First-principles data

When V<sub>2</sub>O<sub>5</sub>·3H<sub>2</sub>O (C2, No. 5) is calculated with r2SCAN+rVV10, the ΔH<sub>f</sub> is -1.67 eV per atom.

When Cs7SbTe2 (P2/m) is calculated with r2SCAN+rVV10, the ΔH<sub>f</sub> is -0.96 eV per atom.

We ran r2SCAN on TiNi3-type ThPd3 (P63/mmc) and found that its ΔH<sub>f</sub> is -0.95 eV per atom. As measured, ThPd3 (P63/mmc) has a formation enthalpy of -344 kJ/mol (give or take 0.033, by high-temperature direct synthesis calorimetry).

When Ba<sub>2</sub>Ge<sub>2</sub>BN (P2<sub>1</sub>/m, No. 11) is calculated with r2SCAN+rVV10, the ΔH<sub>f</sub> is -0.95 eV per atom.